First-principles data

[LDA] FeIr4In3 [P4/mmm], +2.4% biaxial strain in the (001) plane: volume = 15.5 Å^3/atom
[HSE06+D3] silicon tetrachloride [I4̄3m], under 1 GPa: volume = 30.5 Å^3/atom
[PBEsol] lead zirconate [P2₁/m], -1.2% [010] uniaxial strain: volume = 13.6 Å^3/atom [measured: unstrained PbZrO3 (Pbam): volume = 14.27 Å³/atom (100 K, diffraction)]
[MACE-MPA-0 (machine-learned potential)] V₇Ru [Im3̄m]: volume = 13.5 Å^3/atom
[PBEsol] Ba₂BiPO₆ [Fm3̄m]: volume = 13.4 Å^3/atom
[r2SCAN+D3(BJ)] C₄H₄TlI₃N₂ [P1̄]: volume = 20.7 Å^3/atom
[PET-MAD-S 1.6 (machine-learned potential)] Ag6AsPS6 [R3], at 1 GPa: volume = 20.8 Å^3/atom
[PBEsol] ordered InP₀.₂As₀.₈ [Imm2], +0.75% (100) biaxial strain: volume = 27.7 Å^3/atom